DFT results

crystal & symmetry & case & lab value & method & remark & cell volume per atom [Å3/atom] \\
\hline
tetragonal NiCu3 & P4/mmm, #123 & - & - & LDA & - & 11 \\
In & Im-3m & - & In (I4/mmm): volume 25.49 Å³/atom (diffraction) & r²SCAN+D3(BJ) & - & 26 \\
monoclinic Fe3CoMn3 & Cm, #8 & - & - & MEAM (force field) & - & 12 \\
hexagonal Pt2Si3 & P63/mmc, #194 & -0.8% biaxial strain parallel to (0001) & - & PBE & - & 16 \\
Ga3NPAs & P3m1 & - & - & LDA & - & 18 \\
monoclinic TiV3O8 & C2/m, #12 & - & - & PBEsol & - & 10 \\
NiCu5 & C2/m & +2% biaxial strain in the (001) plane & - & PBEsol & - & 11 \\
RuBiO3 & R-3 & - & - & PBE+D3(BJ) & - & 15 \\
cubic ScSn3Ge4 & Pm-3m, #221 & - & - & WC & - & 23 \\
La3AgSiS7 & P63 & -0.5% biaxial strain in the (0001) plane & unstrained La3AgSiS7 (P63): volume 22.67 Å³/atom (293 K, diffraction) & SevenNet-l3i5 (machine-learned potential) & - & 23 \\
6H-ZnSe & - & +1.5% uniaxial strain parallel to [1-100] & unstrained ZnSe (F-43m): volume 22.76 Å³/atom (diffraction) & PBEsol & - & 22 \\
tetragonal Fe5Co4Pd & P4/mmm, #123 & +1% biaxial strain parallel to (001) & - & EAM (force field) & doubtful: it relaxed to a cell whose proportions differ from the given one's by over 8% & 12 \\
NbSiC2 & P3m1 & - & - & PBEsol & - & 12 \\
orthorhombic Si2CGe & Pmn21, #31 & -1.5% biaxial strain parallel to (001) & - & PBE & - & 15 \\
monoclinic TaPtSe2Te2 & P2/m, #10 & - & - & PBE+D3(BJ) & - & 24 \\
rhombohedral Li4Au2SnPb & R3m, #160 & - & - & PBEsol & - & 18 \\